CaCr3(P2O7)2 (P21/c) | r2SCAN+U | volume 11.8 Å3/atom
chromium(III) tantalate (No. 109) | r2SCAN+rVV10 | volume 10.8 Å3/atom
MgNa2GeO4 (No. 7) | DFT-HSE06 | volume 13.4 Å3/atom
RbAgHfTe3 (P21/m) | DFT-HSE06 | volume 33.2 Å3/atom [experiment: volume 31.51 Å³/atom (diffraction)]
ScAsS (P4/nmm) | DFT-r2SCAN | volume 18.2 Å3/atom
AuSc3 (No. 63) | DFT-PBEsol | volume 21.6 Å3/atom
Ta2SiC (No. 194) | DFT-r2SCAN | volume 13.7 Å3/atom
Bi2Se (No. 164) | r2SCAN+rVV10 | volume 31.1 Å3/atom
NbTe3 (Cmcm) | optB86b-vdW | volume 26.4 Å3/atom
SnMgCu2Te4 (No. 121) | DFT-r2SCAN | volume 30.0 Å3/atom
HfRhP (Pnma) | DFT-r2SCAN | volume 14.9 Å3/atom
CaSHBr (No. 186) | r2SCAN+rVV10 | volume 24.4 Å3/atom
LiAuS (Fddd) | rev-vdW-DF2 | volume 18.9 Å3/atom [experiment: volume 18.69 Å³/atom (153 K, diffraction)]
Sn2Te3 (No. 62) | HSEsol | volume 31.5 Å3/atom
HgAu2SiSe3S (Cm) | r2SCAN+rVV10 | volume 24.1 Å3/atom
NbCu2AgSe4 (No. 111) | DFT-HSE06 | volume 25.8 Å3/atom
Ga2Fe6B (No. 189) | DFT-r2SCAN | volume 11.6 Å3/atom
MgCoTiP3O12 (No. 161) | r2SCAN+U | volume 11.9 Å3/atom
VGa2O4 (No. 91) | r2SCAN+U | volume 10.4 Å3/atom
ordered Hg0.25Cd0.75Se (No. 215) | r2SCAN+rVV10 | volume 28.6 Å3/atom
HfNbFe4 (F-43m) | DFT-r2SCAN | volume 14.1 Å3/atom
AlZr4N2 (No. 63) | DFT-r2SCAN | volume 15.8 Å3/atom
CrScTeO6 (No. 163) | r2SCAN+U | volume 11.2 Å3/atom
calcium metatantalate (No. 62) | DFT-HSE06 | volume 12.4 Å3/atom [experiment: volume 12.41 Å³/atom (diffraction)]